tetragonal Ag2CdSiO4 in I-4 by HSE06 => calculated VBM–CBM gap 1.24 eV
tetragonal Sr5Mn5O13 in P4/m by HSE06 => calculated VBM–CBM gap 2.19 eV
MgCdSi2P4 in I-4 by HSE06 => calculated VBM–CBM gap 2.11 eV
TiNiGa in P-62m by r²SCAN => calculated VBM–CBM gap 0.00 eV
orthorhombic AgGa3As2Se2 in Fmm2 by HSE06 => calculated VBM–CBM gap 0.73 eV
monoclinic SrCa5O6 in C2/m by HSE06 => calculated VBM–CBM gap 5.19 eV
Ba2MgB6O12 in R-3 by HSE06 => calculated VBM–CBM gap 7.19 eV; vs observed: optical gap = 6.97 eV (single crystal, UV transmission cut-off)
Sb3Te2Se in P-3m1 by HSE06 => calculated VBM–CBM gap 0.00 eV
orthorhombic CaPbTi2O6 in Amm2 by HSE06 => calculated VBM–CBM gap 3.71 eV
orthorhombic Na2PtSe2 in Cmc2_1 by HSE06+D3 => calculated VBM–CBM gap 1.85 eV
orthorhombic Gd3TcO7 in Cmcm by HSE06 => calculated VBM–CBM gap 1.67 eV
LiSnCl3 in R3c by HSE06 => calculated VBM–CBM gap 4.59 eV
trigonal Sn2Te3 in P-31m by r2SCAN+rVV10 (remark: without spin-orbit coupling) => calculated VBM–CBM gap 0.00 eV
chalcopyrite CuGaS2 in I-42d by HSE06 => calculated VBM–CBM gap 2.14 eV; vs observed: band gap = 2.5 eV (chalcopyrite, 298 K, direct)
tetragonal Ag2ZnGeTe4 in I-4 by HSE06 => calculated VBM–CBM gap 0.92 eV
rhombohedral Ag2ZrTeO6 in R-3 by HSE06 => calculated VBM–CBM gap 3.48 eV
Cs2Te2 in Pbam by HSE06 => calculated VBM–CBM gap 1.83 eV
monoclinic Ba3PbCl8 in Pm by HSE06 => calculated VBM–CBM gap 4.97 eV
rhombohedral MgPtO3 in R3c by HSE06 => calculated VBM–CBM gap 2.82 eV
tetragonal LuBi2O4Br in P4/mmm by HSE06 => calculated VBM–CBM gap 2.38 eV
orthorhombic Sr2AuN in Cmcm by r²SCAN => calculated VBM–CBM gap 0.00 eV
triclinic Cu5O2(AsO4)2 in P-1 by r²SCAN => calculated VBM–CBM gap 0.76 eV
LiSiBO4 in I-4 by GW (G0W0@r2SCAN) => calculated VBM–CBM gap 10.32 eV
chalcopyrite ZnSiAs2 in I-42d by DD-r2SCANH with spin-orbit coupling => calculated VBM–CBM gap 1.77 eV; vs observed: band gap = 1.7 eV (chalcopyrite, 298 K)
monoclinic Cu2CdGeTe3Se in Cm by HSE06 => calculated VBM–CBM gap 0.63 eV
orthorhombic SnGeSe2 in Pmc2_1 by HSE06 => calculated VBM–CBM gap 1.10 eV
triclinic Li2Ca4Si4O13 in P-1 by HSE06 => calculated VBM–CBM gap 6.10 eV
Sr2HfS4 in Pbca by HSE06 => calculated VBM–CBM gap 2.41 eV
alpha-Sn2P2O7 by r2SCANh => calculated VBM–CBM gap 4.48 eV
monoclinic Mg6SeS5 in C2/m by HSE06 => calculated VBM–CBM gap 3.53 eV
trigonal Mg2ZnP2 in P3m1 by HSE06 => calculated VBM–CBM gap 1.65 eV
ramsdellite-type TiO2 by HSE06 => calculated VBM–CBM gap 4.13 eV; vs observed: TiO2 (phase not stated): band gap = 3.1 eV (298 K)